DFT results

HSE06 run on La3Au3Bi2Sb2 (I213, cubic) finished: calculated min. direct gap = 0.87 eV, mass density = 10.26 g/cm3, energy relative to competing phases = 1 meV per atom
r²SCANh run on BaTaNbO6 (P3, trigonal) finished: calculated min. direct gap = 5.33 eV, bandgap calculated with spin–orbit coupling (SOC) = 5.28 eV, mass density = 6.00 g/cm3, energy relative to competing phases = 15 meV per atom
HSE06 run on ordered Cd0.5Zn0.5Te (I-42d, tetragonal) finished: calculated min. direct gap = 1.88 eV, bandgap calculated with spin–orbit coupling (SOC) = 1.59 eV
HSE06 run on BePO2N (Cc, monoclinic) finished: calculated min. direct gap = 7.42 eV
r²SCAN+U run on Ca2RhVO6 (P21/c, monoclinic) finished: calculated min. direct gap = 0.66 eV
HSE06 run on BaSr6PbBe4Ti7O26 (Cm, monoclinic) finished: calculated min. direct gap = 3.51 eV, bandgap calculated with spin–orbit coupling (SOC) = 3.21 eV
HSE06 run on Mg2CdS3 (Cmc21, orthorhombic) finished: calculated min. direct gap = 3.71 eV
HSE06 run on Ga2S3 (digallium trisulfide) (R-3m, rhombohedral) finished: calculated min. direct gap = 1.36 eV, bandgap calculated with spin–orbit coupling (SOC) = 0.87 eV [expt.: Ga2S3 (Cc): band gap = 2.8 eV; Ga2S3 (α, monoclinic, Cc): optical gap = 3.44 eV]
HSE06 run on K11In(PO4)4 (P1, triclinic) finished: calculated min. direct gap = 4.84 eV
HSE06 run on Ca2ZnSb2 (Pm) finished: calculated min. direct gap = 0.10 eV
PBE0 run on Ba3Si6O6(CN2)3N4 (P3, trigonal) finished: calculated min. direct gap = 6.40 eV, bandgap calculated with spin–orbit coupling (SOC) = 6.24 eV, mass density = 3.30 g/cm3, energy relative to competing phases = 40 meV per atom
HSE06 run on alpha-MoO3 (Pnma) finished: calculated min. direct gap = 4.28 eV, bandgap calculated with spin–orbit coupling (SOC) = 3.31 eV [expt.: band gap = 3.0 eV (orthorhombic layered); MoO3 (orthorhombic alpha-MoO3, Pnma): smallest direct gap = 3.2 eV (nanostructure, diffuse reflectance spectroscopy)]
r²SCAN run on Si19As6H6F4 (P3, trigonal) finished: calculated min. direct gap = 1.64 eV
HSE06 run on NaAlF4 (Cmcm) finished: calculated min. direct gap = 9.27 eV
HSE06 run on MgNiO2 (R-3m, rhombohedral) finished: calculated min. direct gap = 5.25 eV
HSE06 run on BaSiO3 (R-3m) finished: calculated min. direct gap = 5.59 eV, bandgap calculated with spin–orbit coupling (SOC) = 5.32 eV
HSE06 run on Cs2Li2HfO4 (P42/mcm, tetragonal) finished: calculated min. direct gap = 5.50 eV, bandgap calculated with spin–orbit coupling (SOC) = 5.38 eV, mass density = 4.98 g/cm3, energy relative to competing phases = 200 meV per atom
HSE06 run on ordered Mg0.5Hg0.5O (R-3m, rhombohedral) finished: calculated min. direct gap = 3.65 eV
HSE06 run on Mo(PO4)N (P4/n, tetragonal) finished: calculated min. direct gap = 3.56 eV
r²SCAN run on CaGeN2 (I-42d) finished: calculated min. direct gap = 3.34 eV
HSE06 run on CdGaAsS (R3m, rhombohedral) finished: calculated min. direct gap = 1.35 eV, mass density = 4.99 g/cm3, energy relative to competing phases = 13 meV per atom
HSE06 run on MgP4 (magnesium tetraphosphide) (P21/c, monoclinic) finished: calculated min. direct gap = 1.32 eV
HSE06 run on ordered In0.5Ga0.5P (Pmn21, orthorhombic) finished: calculated min. direct gap = 1.73 eV, bandgap calculated with spin–orbit coupling (SOC) = 1.72 eV, mass density = 4.46 g/cm3, energy relative to competing phases = 33 meV per atom [expt.: In0.5Ga0.5P (phase not stated): band gap = 1.8 eV; In0.5Ga0.5P (alloy, F-43m): band gap = 1.9 eV (295 K)]
PBE0 run on orthorhombic lead(II) zirconate finished: calculated min. direct gap = 4.59 eV, mass density = 8.03 g/cm3, energy relative to competing phases = 43 meV per atom [expt.: density = 8.3 g/cm³]